Task: estimate the optPBE-vdW result for CaPtZn<sub>2</sub> (P4/mmm).
Answer: volume 18.8 Å³/atom

Measurements on unstrained BaSi2 (P6/mmm) find a volume of 26.87 Å³/atom (diffraction).
Task: estimate the AM05 result for BaSi<sub>2</sub> (barium silicide) (P6/mmm) (ε_[11-20] = -1%, uniaxial).
Answer: volume 24.3 Å³/atom